Calculated properties

tetragonal Al2GaP3 (space group I-4m2)
functional: PBE0@PBE
calculated band gap: 2.87 eV

Ga6P3As2Sb (space group P3m1)
functional: PBE0
remark: doubtful: the step to a band edge, which was taken from another method's bands, may not hold here
calculated band gap: 0.59 eV

monoclinic ThCN (space group C2/m), +2% (100) biaxial strain, out-of-plane dimension fixed
functional: LDA
calculated band gap: 1.65 eV

YSc2AlN4 (space group I4/mmm)
functional: LDA
calculated band gap: 0.30 eV

Pd5CoCl2, 2D slab
functional: r2SCAN
calculated band gap: 0.00 eV

trigonal Al2YSi2 (space group P-3m1), at a pressure of 2 GPa
functional: PBE
calculated band gap: 0.00 eV
experiment: Al2YSi2 (CaAl2Si2 type, P-3m1) at ambient pressure: band gap 0 eV (a metal, no gap)

trigonal Al3Ga2InN6 (space group P3m1), -2.4% equibiaxial strain in (11-20)
functional: HSE06@PBE
calculated band gap: 2.31 eV

orthorhombic GaTlSe2 (space group I222), uniaxial strain ε = +3% along [010]
functional: HSE06@PBE
calculated band gap: 0.99 eV
experiment: unstrained GaTlSe2 (monoclinic, C2/c): band gap 1.95 eV (indirect)

ZrTiO4 (space group I-4m2), -2% biaxial strain in the (001) plane
functional: r2SCAN
calculated band gap: 2.83 eV
experiment: unstrained ZrTiO4 (alloy, Pbcn): band gap 3.65 eV (diffuse reflectance at room temperature)

tetragonal Ge2C (space group I4/mmm)
functional: rev-vdW-DF2
calculated band gap: 0.00 eV

tetragonal Al2InP3 (space group I-4m2)
functional: HSE06
calculated band gap: 2.29 eV

cubic HgNdMgNa (space group F-43m)
functional: PBEsol
remark: not the ground state
calculated band gap: 0.00 eV

rhombohedral ZnCdPBr (space group R3m)
functional: r²SCAN+rVV10
calculated band gap: 0.00 eV

orthorhombic Cd3F2Br2Cl2 (space group Fmmm), uniaxial strain ε = -1% along [010]
functional: PBEsol
calculated band gap: 2.18 eV

hexagonal ReNbS2Se2 (space group P-6m2)
functional: rSCAN
calculated band gap: 0.00 eV

cubic BiPb2ScO6 (space group Fm-3m), cell parameters taken from ScPb2SbO6
functional: LDA
calculated band gap: 1.94 eV

zinc-blende InSb (space group F-43m)
functional: HSE06
calculated band gap: 0.29 eV
experiment: band gap 0.16 eV

trigonal Pt2HfSe6 (space group P-3m1), uniaxial strain ε = -1% along [1-100]
functional: rSCAN
calculated band gap: 0.00 eV

trigonal ZnMg2O3 (space group P-3m1), -1.2% equibiaxial strain in (0001)
functional: LDA
calculated band gap: 3.43 eV

thiospinel MnSc2S4, uniaxial strain ε = -0.8% along [001]
functional: PBE
calculated band gap: 0.59 eV

SnSi3Ge4 (space group P-4m2), -0.8% uniaxial strain along [001]
functional: HSE06@PBE
remark: doubtful: the step to a band edge, which was taken from another method's bands, may not hold here
calculated band gap: 0.80 eV

2H-Ge, at a pressure of 1.5 GPa
functional: PBEsol0
calculated band gap: 1.01 eV

orthorhombic CdGeH3F3 (space group Pmmm)
functional: PBE
calculated band gap: 0.00 eV

tetragonal ordered In0.25Ga0.25Al0.5N (space group I-4)
functional: LDA
calculated band gap: 1.92 eV

TiHfCN (space group P4/mmm), -1.6% uniaxial strain along [001]
functional: LDA
calculated band gap: 0.00 eV

orthorhombic Ta2O5 (space group Cmmm)
functional: HSE03
calculated band gap: 3.30 eV
experiment: Ta2O5 (phase not stated): band gap 4.0 eV

trigonal ordered Sn0.125Ge0.625Si0.25 (space group P3m1), P3m1-ordered, unlike-pair fraction 10%
functional: AM05
calculated band gap: 0.00 eV

cubic Al2ZnO4 (space group Fd-3m), cell parameters taken from ZnGa2O4
functional: HSE03
calculated band gap: 4.94 eV

tetragonal HfPbO3 (space group P4mm)
functional: AM05
calculated band gap: 2.21 eV
experiment: HfPbO3 (perovskite, Pbam): band gap 3.4 eV (optical measurement)

orthorhombic ZnSO4 (space group Pnma)
functional: PBEsol
remark: doubtful: the cell may not be fully relaxed
calculated band gap: 4.03 eV

1T-HfS2, +1.6% equibiaxial strain in (0001)
functional: GW (G0W0 from LDA)
calculated band gap: 1.93 eV
experiment: unstrained HfS2 (1T octahedral layered, P-3m1): band gap 1.96 eV

monoclinic Li6F5Br (space group P2/m), at a pressure of 6 GPa
functional: HSE06@PBE
calculated band gap: 4.88 eV